Simulation summary

## germanium triphosphide (#166), at 2 GPa
PBE results
volume: 18 Å³ per atom
measured: GeP3 (R-3m) at ambient pressure: volume = 17.81 Å³/atom (diffraction)

## SrHf3O6 (R32)
revPBE results
remark: doubtful: it includes the strain energy of another functional's geometry
formation energy: -2.9 eV per atom

## alpha-quartz silica (#154), -1% biaxial strain in the (0001) plane
PBE results
lattice constant a: 4.979 Å
lattice constant c: 5.528 Å
density: 2.522 g/cm³
mean distance to the nearest neighbour: 1.625 Å
shortest distance from O to its first shell of neighbours: 1.625 Å
longest distance from O to its first shell of neighbours: 1.628 Å
measured: unstrained SiO2 (low quartz (α-quartz), P3121): a = 4.913 Å; unstrained SiO2 (α-quartz (low quartz), P3121): density = 2.65 g/cm³

## zirconium silicate (#216)
PBE results
electron effective mass: 0.67 electron masses